Calculated properties

We ran HSE06@PBE on In2GaP3 in Imm2 (-0.75% uniaxial strain along [100]) and found that its calculated band gap is 1.8 eV.
When Mg₃CdZn₂O₆ in Cm, No. 8 (+2% biaxial strain in the (001) plane) is calculated with PBE0@PBE, the calculated band gap is 3.6 eV.
When Ta2O5 in Pbam (-1.2% biaxial strain in the (010) plane) is calculated with DFT (PBE), the calculated band gap is 3.1 eV. Experiment gives Ta2O5 (phase not stated) a band gap of 4.0 eV (n-type).
We ran DFT (r2SCAN) on Cu₂AgAl in Fm3̄m, No. 225 (on the lattice of Cu2NiAl) and found that its calculated band gap is 0.0 eV.
We ran B3LYP on Sn3N4 in I-43d and found that its calculated band gap is 1.5 eV. As measured, Sn3N4 (Fd-3m) has a band gap of 1.6 eV (powder, soft X-ray absorption and emission spectroscopy).
We ran RPBE on a sheet of Hf3S5Se and found that its calculated band gap is 1.3 eV.
We ran HSE06@PBE on SnGe₂SiO₈ in C2/m, No. 12 (+1% uniaxial strain along [001], other dimensions held) and found that its calculated band gap is 3.6 eV.
We ran AM05 on Pt₂NiAg₂Cu₇ in Pmm2, No. 25 (+2% biaxial strain in the (001) plane) and found that its calculated band gap is 0.0 eV.
We ran DFT (PBE) on NbPtSe₂Te₂ in P3m1, No. 156 and found that its calculated band gap is 0.0 eV.
We ran GFN1-xTB (tight binding) on ordered W₀.₅Mo₀.₅S₂ in P6̄m2, No. 187 (+3% uniaxial strain along [11-20]) (remark: doubtful: it relaxed to a cell whose proportions differ from the given one's by over 8%) and found that its calculated band gap is 0.7 eV. In experiments on unstrained W0.5Mo0.5S2 (alloy, P63/mmc), the band gap is 1.4 eV (photoluminescence at ambient conditions).
We ran SCAN on HfZrTi₂Si₈ in Amm2, No. 38 (-1% biaxial strain in the (001) plane) and found that its calculated band gap is 0.0 eV.
We ran HSE06+D3(BJ)+SOC on MoSi2-type OsAl₂ (remark: doubtful: the step to a band edge, which was taken from another method's bands, may not hold here) and found that its calculated band gap is 1.1 eV.
We ran GFN1-xTB (tight binding) on SnSi3C2Ge2 in Pm (+0.8% biaxial strain in the (010) plane) and found that its calculated band gap is 0.0 eV.
We ran hybrid DFT (HSE06) on a sheet of Ge2SSe and found that its calculated band gap is 1.4 eV.
When Nb₂O₅ in Pmm2, No. 25 is calculated with HSE06@PBE, the calculated band gap is 3.3 eV. Experimentally, Nb2O5 (U3O8 type) has a band gap of 3.3 eV.
When Ba₂ScTaO₆ in Pmm2, No. 25 (+3% uniaxial strain along [100]) is calculated with GW (G0W0@PBE), the calculated band gap is 2.6 eV. Measurements on unstrained Ba2ScTaO6 (Fm-3m) find a band gap of 4.66 eV (powder, diffuse reflectance).
We ran GFN1-xTB (tight binding) on ordered Si₀.₅Ge₀.₅ in Cm, No. 8 (+3% biaxial strain in the (001) plane) (remark: doubtful: the gap is so narrow that the bands may be crossed or inverted) and found that its calculated band gap is 0.1 eV. Measurements on Si0.5Ge0.5 (alloy, amorphous) find an optical gap of 1.45 eV (film, hydrogenated a-Si,Ge:H, about 50 at.% Ge, glow discharge, Tauc plot).
When C₂SiN₄ in Pm, No. 6 is calculated with HSE06@PBE, the calculated band gap is 4.1 eV.
We ran DFT (PBEsol) on Ni8CO in P4/mmm (+3% uniaxial strain along [001]) and found that its calculated band gap is 0.0 eV.
We ran SCAN on ScTaO4 in Cmc21 (at 5 GPa) and found that its calculated band gap is 4.2 eV.
We ran DFT (r2SCAN) on MnCuCo₂Pt₂Ni₂ in P4/mmm, No. 123 and found that its calculated band gap is 0.0 eV.
When CsRbFe₄As₄ in Cmmm, No. 65 (-1.2% biaxial strain in the (100) plane) is calculated with DFT (PBEsol), the calculated band gap is 0.0 eV.
We ran HSE06@PBE on InAlO3 in R3c (+2% uniaxial strain along [1-100], other dimensions held) and found that its calculated band gap is 3.9 eV.
We ran DFT (PBEsol) on Zn₅Ga in P6̄m2, No. 187 (-3% uniaxial strain along [1-100]) and found that its calculated band gap is 0.0 eV.
When InY2AlN4 in P3m1 (P3m1 order with 40% unlike pairs) is calculated with HSEsol, the calculated band gap is 2.1 eV.
When CaIn₂ in P6₃/mmc, No. 194 (-1.2% biaxial strain in the (0001) plane) is calculated with DFT (r2SCAN), the calculated band gap is 0.0 eV.
When Ni2Pt2GeSi3 in Pm (at 10 GPa) is calculated with DFT (r2SCAN), the calculated band gap is 0.0 eV.
We ran HSE06@PBE on NaH₂P₃O₉ in P1̄, No. 2 (on the lattice of NaH2As3O9) and found that its calculated band gap is 7.0 eV.
We ran DFT (LDA) on ordered Hg₀.₅Cd₀.₅Se in P3m1, No. 156 (on the lattice of HgZnSe2) and found that its calculated band gap is 0.0 eV.
We ran DFT (PBEsol) on ordered Na₂S₀.₅Se₀.₅ in P4/mmm, No. 123 (-2% biaxial strain in the (001) plane) and found that its calculated band gap is 2.2 eV.
When Li₂TaNbO₆ in C2, No. 5 is calculated with PBE0, the calculated band gap is 6.1 eV.
We ran vdW-DF2 on ordered In₀.₂Ga₀.₈Sb in R3m, No. 160 (+2% biaxial strain in the (0001) plane, other dimensions held) and found that its calculated band gap is 0.0 eV.